Calculated properties

Q: What does r2SCAN+D3(BJ) give for Se2I2BrCl (P1)?
A: The lattice parameter a is 5.752 angstrom, the b-axis lattice constant is 5.938 angstrom, the unit-cell parameter c is 6.563 angstrom, the mass density is 3.938 g/cm3, the mean nearest-neighbour (NN) spacing is 2.489 angstrom and the average distance from Cl to the nearest atom is 2.204 angstrom.

Task: estimate the DFT-r2SCAN result for ScRuNiAl (F-43m).
Answer: lattice parameter a 6.090 angstrom, mass density 6.814 g/cm3 and mean nearest-neighbour (NN) spacing 2.637 angstrom

Q: What does DFT-r2SCAN give for scheelite-type CaMoO4?
A: The lattice parameter a is 5.226 angstrom, the unit-cell parameter c is 11.38 angstrom, the mass density is 4.274 g/cm3, the mean nearest-neighbour (NN) spacing is 1.888 angstrom, the smallest first-neighbour distance of calcium is 2.443 angstrom and the maximum first-shell bond length around calcium is 2.465 angstrom.
Experimentally, CaMoO4 (I41/a) has a = 5.227, c = 11.449 Å (scheelite, tetragonal, powder XRD) and a density of 4.23 g/cm³ (powellite, specific gravity of mineral).

Task: estimate the DFT-HSE06 result for Ag2ZnSnS4 (I-4).
Answer: lattice parameter a 5.838 angstrom, unit-cell parameter c 10.94 angstrom, mass density 4.705 g/cm3, mean nearest-neighbour (NN) spacing 2.418 angstrom, smallest first-neighbour distance of tin 2.410 angstrom and maximum first-shell bond length around tin 2.410 angstrom
Measurements on it find a = 5.776 Å (tetragonal) and a density of 4.822 g/cm³ (pirquitasite, calculated from X-ray cell, X-ray diffraction).

Q: What does DFT-r2SCAN give for ordered Hf0.5Ti1.5MoPt (I4mm)?
A: The lattice parameter a is 4.549 angstrom, the unit-cell parameter c is 12.55 angstrom, the mass density is 11.56 g/cm3, the mean nearest-neighbour (NN) spacing is 2.734 angstrom, the smallest first-neighbour distance of titanium is 2.695 angstrom and the maximum first-shell bond length around titanium is 3.263 angstrom.

Q: What does DFT-r2SCAN give for InGa3Al3As7 (R3m)?
A: The lattice parameter a is 4.054 angstrom, the unit-cell parameter c is 69.65 angstrom, the mass density is 4.671 g/cm3 and the mean nearest-neighbour (NN) spacing is 2.465 angstrom.

Q: What does DFT-r2SCAN give for Cs2OsO2F4 (C2/m) (+2.4% uniaxial strain along [001])?
A: The lattice parameter a is 10.61 angstrom, the b-axis lattice constant is 6.333 angstrom, the unit-cell parameter c is 5.106 angstrom, the mass density is 5.461 g/cm3, the mean nearest-neighbour (NN) spacing is 2.155 angstrom and the smallest first-neighbour distance of oxygen is 1.737 angstrom.

Q: What does DFT-r2SCAN give for Sn4GeSi3 (R3m)?
A: The lattice parameter a is 4.247 angstrom, the unit-cell parameter c is 42.32 angstrom, the mass density is 4.761 g/cm3, the mean nearest-neighbour (NN) spacing is 2.562 angstrom, the smallest first-neighbour distance of tin is 2.599 angstrom and the maximum first-shell bond length around tin is 2.789 angstrom.

Q: What does DFT-r2SCAN give for LaBN2 (R-3m) (-1.5% biaxial strain in the (10-10) plane)?
A: The lattice parameter a is 3.955 angstrom, the unit-cell parameter c is 14.80 angstrom, the mass density is 4.479 g/cm3, the mean nearest-neighbour (NN) spacing is 1.632 angstrom, the smallest first-neighbour distance of boron is 1.334 angstrom and the maximum first-shell bond length around boron is 1.334 angstrom.

Q: What does DFT-r2SCAN give for Al2Se2Te (I4_1md)?
A: The lattice parameter a is 7.319 angstrom, the unit-cell parameter c is 10.79 angstrom, the mass density is 3.902 g/cm3, the mean nearest-neighbour (NN) spacing is 2.446 angstrom, the smallest first-neighbour distance of tellurium is 2.571 angstrom and the maximum first-shell bond length around tellurium is 2.571 angstrom.

Q: What does r2SCAN+D3(BJ) give for AlTe (R-3m) (-1.5% biaxial strain in the (0001) plane)?
A: The lattice parameter a is 4.030 angstrom, the unit-cell parameter c is 26.14 angstrom, the mass density is 4.188 g/cm3, the mean nearest-neighbour (NN) spacing is 2.601 angstrom, the smallest first-neighbour distance of aluminum is 2.544 angstrom and the maximum first-shell bond length around aluminum is 2.658 angstrom.

Q: What does rVV10 give for C2Cl4S2 (P2_1/c)?
A: The lattice parameter a is 6.322 angstrom, the b-axis lattice constant is 5.899 angstrom, the unit-cell parameter c is 9.247 angstrom, the mass density is 2.239 g/cm3, the mean nearest-neighbour (NN) spacing is 1.810 angstrom and the ∠(a, c) of the conventional cell is 98.50 °.